Simulation summary

- HgPb₂F₆(0 0 1) surface (Immm), 12.2 Å thick: HISS+SOC theoretical lowest direct band-gap energy E_dir 5.087 eV
- Ag₂CaGeS₄(1 0 0) surface (I222), 13.5 Å thick: HSE06 theoretical lowest direct band-gap energy E_dir 1.883 eV
- LaPTe(0 1 0) surface (Pnma), 4.0 Å thick: HSE06 theoretical lowest direct band-gap energy E_dir 1.194 eV
- Mg2Zn2Se3Te (Cm): HSE06 theoretical lowest direct band-gap energy E_dir 2.401 eV, hole effective mass mh* harmonically averaged over directions 0.386 mₑ
- Na₃Fr₂Br₅(0 1 0) surface (C2/m), 4.7 Å thick: HSE12 theoretical lowest direct band-gap energy E_dir 5.255 eV
- Al₅NP₃As(1 0 0) surface (Imm2), 7.5 Å thick: LDA theoretical lowest direct band-gap energy E_dir 0.937 eV
- In3Ga2AsSb4 (Imm2): HSE06 theoretical lowest direct band-gap energy E_dir 0.240 eV
- CsSbF₄ (cesium tetrafluoroantimonate(III)) (C2), (1 0 0) slab, 7.5 Å thick: r2SCAN+D3(BJ)-ATM theoretical lowest direct band-gap energy E_dir 4.940 eV
- Mg₂SeTe(1 1 0) surface (I-42d), 17.5 Å thick: HSE06 theoretical lowest direct band-gap energy E_dir 3.352 eV
- GaCd₂AgO₄(1 0 0) surface (I-42m), 5.1 Å thick: HSE06 theoretical lowest direct band-gap energy E_dir 2.113 eV
- Sn₂CdTe₃(1 0 0) surface (I4/mmm), 4.4 Å thick: HSE06 theoretical lowest direct band-gap energy E_dir 1.402 eV
- SrZnO2 (P3121), (10-10) surface, 16.3 Å film: HSE06 theoretical lowest direct band-gap energy E_dir 3.519 eV [experiment: SrZnO2 (Pnma): band gap = 3.95 eV (nanostructure, optical absorption edge)]
- Al₂O₃ (aluminum oxide) (C2/c): sX-LDA theoretical lowest direct band-gap energy E_dir 6.219 eV [experiment: Al2O3 (hR10, R-3c): band gap = 8.7 eV (ceramic, >99% purity)]
- NbFr₂SeBr₅(1 0 0) surface (I4mm), 15.1 Å thick: TM theoretical lowest direct band-gap energy E_dir 1.487 eV
- InB₃N₄ (P3m1): r2SCAN+SOC theoretical lowest direct band-gap energy E_dir 0.272 eV
- SrS₃ (strontium trisulfide) (P-42₁m): GW (G0W0@r2SCAN) theoretical lowest direct band-gap energy E_dir 3.018 eV
- Sn₂GeSe₃ (P3m1): EV93 theoretical lowest direct band-gap energy E_dir 0.371 eV
- BaTeI(0 1 0) surface (Immm), 13.0 Å thick: HSE06 theoretical lowest direct band-gap energy E_dir 2.225 eV
- CaGeSeO₆(11-20) surface (P312), 7.3 Å thick: r2SCAN+D3(BJ) theoretical lowest direct band-gap energy E_dir 2.639 eV
- ZnCaP (C2/m): rSCAN theoretical lowest direct band-gap energy E_dir 1.014 eV
- ZrHfSSe₃ (Cm), two-dimensional (2D) nanosheet, 3-layer-thick film: HSE06+D3 theoretical lowest direct band-gap energy E_dir 1.259 eV
- KScSe2 (R3m), (11-20) surface, 5.9 Å film: HSE12s theoretical lowest direct band-gap energy E_dir 2.383 eV
- Al₂GaP₂Sb (Cm): HSE12s+SOC theoretical lowest direct band-gap energy E_dir 1.396 eV
- PdPb₂Cl₆(0 0 1) surface (P2₁/c), 4.0 Å thick: HSE06 theoretical lowest direct band-gap energy E_dir 3.268 eV